Simulation summary

crystal  space group  case  method  remark  highest Γ-point phonon frequency [cm-1]  measured
stannite-type Cu₂HgGeS₄  -  -1.5% uniaxial strain along [110]  r2SCAN  without LO-TO splitting  376  -
CuBiOTe  P4/nmm  -1.5% uniaxial strain along [100]  r2SCAN  without LO-TO splitting  384  -
Al5P2AsN2  I-4m2  -  PBEsol  without LO-TO splitting  599  -
strontium gallium aluminum sulfide (SrGaAlS₄)  P4/nbm, no. 125  -  PET-OMAD-S (machine-learned potential)  without LO-TO splitting  473  -
Sr₂La₂O₂Te₃  C2/m, no. 12  -  SevenNet-l3i5 (machine-learned potential)  without LO-TO splitting  505  -
PtNi  R-3m  -  r2SCAN  without LO-TO splitting  232  -
Li₂RaGeSe₄  I-42m, no. 121  +1.6% biaxial strain in the (001) plane  PET-MAD-S 1.6 (machine-learned potential)  without LO-TO splitting  268  -
Hf-V-W compound HfVW₂  Cmmm, no. 65  -  PBEsol  without LO-TO splitting  257  -
PbZn3O4  P-4m2  -  vdW-DF2  without LO-TO splitting  451  -
L12 FePd₃  -  at 10 GPa  MACE-MPA-0 (machine-learned potential)  without LO-TO splitting  233  -
scandium bismuth selenide (Sc₃Bi₂Se)  Immm, no. 71  on the lattice of Sc3Sb2Se  PBEsol  without LO-TO splitting  248  -
RuAl2  I4/mmm  -2.25% uniaxial strain along [110]  GAM  without LO-TO splitting  463  -
Zr-Nb-Ag compound Zr₂NbAg  P4/mmm, no. 123  -  MACE-MPA-0 (machine-learned potential)  without LO-TO splitting  162  -
yttrium gold telluride (Y₂Au₂Te)  P-6m2, no. 187  -  HSE06  without LO-TO splitting  170  -
tin tungsten molybdenum sulfide (SnWMoS₆)  Cm, no. 8  +2% uniaxial strain along [010]  r2SCAN+D3(BJ)  without LO-TO splitting  426  -
infinite-layer CaCuO₂  -  -2% uniaxial strain along [100]  SevenNet-0 (machine-learned potential)  without LO-TO splitting  611  CaCuO2 (infinite-layer, P4/mmm): highest zone-centre phonon = 573 cm⁻¹ (film, 300 K, infrared reflectivity)